Compound	Symmetry	Case	Method	Remark	Result	expt.
γ-InSe	R3m	pressurized to 1.5 GPa	HSE06+D3(BJ)	-	calculated smallest direct gap 1.220 eV	InSe (rhombohedral, R3m) at ambient pressure: smallest direct gap = 1.35 eV
Ge1 Se1 Sn1 Te1	R3m	pressurized to 0.5 GPa	WC	-	calculated band gap 0.38 eV	-
Al1 Cu1 Te2	R3m	+1.5% [1-100] uniaxial strain	r2SCAN-L	-	calculated band gap 0.00 eV	unstrained Al1 Cu1 Te2 (chalcopyrite, I-42d): band gap = 2.06 eV (300 K)
Al1 Ga2 N3	P3m1	+3% [0001] uniaxial strain	PET-MAD-S 1.6 (machine-learned potential)	-	volume 11.3 Å³ per atom	-
Cu1 Ga2 Li1 S3 Se1	P1	-	GGA-PBEsol	-	mean electronic relative permittivity 7.145; long-wavelength refractive index (mean over directions) 2.673	-
S1 Sb4 Se3 Te4	P1	-	GGA-PBEsol	-	bulk modulus 21 GPa	-
Sn1 Te4 Zn2	P-42m	-	PET-MAD-S 1.6 (machine-learned potential)	-	bulk modulus 33 GPa	-
Al2 Ga1 P2 Sb1	Cm	-	GGA-PBEsol	-	bulk modulus 73 GPa	-
Ti2 Zn1 Zr3	P4/mmm	-	HSE	-	calculated band gap 0.00 eV	-
Al5 Co1 La1	P4/mmm	-	WC	-	density of states within about 0.2 eV of the Fermi level 0.281 states/eV per atom	-
Mg3 N2	P6_3/mmc	-2.25% (0001) biaxial strain, out-of-plane dimension fixed	LDA	-	energy relative to the unstrained cell 14.13 meV/atom; mean in-plane stress, positive in tension -8.371 GPa	-
Ca1 Mg2 Sb2	P-3m1	-	r²SCAN	-	density 3.867 g/cm³; mean distance to the nearest neighbour 2.934 Å; lattice constant a 4.663 Å; lattice constant c 7.577 Å; mean distance from the Sb site to its 7 nearest neighbours 3.041 Å	density = 3.95 g/cm³ (Al2CaSi2 type, direct density measurement), a = 4.649, c = 7.561 Å (polycrystal, powder X-ray diffraction)
CrRu2Ga	Fm-3m	-	SevenNet-l3i5 (machine-learned potential)	-	lowest optical phonon at the zone centre (negative if imaginary) 135.7 cm⁻¹	-
I1 Se1 Y1	Pmmn	lattice parameters set to YSI values	r2SCAN+D3(BJ)	without LO-TO splitting	highest zone-center phonon 261 cm⁻¹	-
Y2O	P63mc	-	MS-PBEl	-	formation energy -1.80 eV per atom	-
C3 W1 Zr5	P3m1	-	MACE-MPA-0 (machine-learned potential)	without LO-TO splitting	highest zone-center phonon 485 cm⁻¹	-